Simulation summary

Experiment gives AlN (P63mc) a volume of 10.43 Å³/atom (diffraction). Within SevenNet-0 (machine-learned potential), aluminium nitride (AlN) [Fm-3m] is found to have a mean atomic volume of 8 Å³ per atom. Within LDA, Li2SiS3 [Cmc2_1] is found to have a mean atomic volume of 19 Å³ per atom. When ZnIn2S4 (R3m) is measured, the volume is 22.65 Å³/atom (diffraction). indium zinc sulfide (ZnIn2S4) [P-42m] was studied in PBEsol, where its mean atomic volume equals 23 Å³ per atom. Within r2SCAN, Sr2In3GaS8 [P222] is found to have a mean atomic volume of 26 Å³ per atom.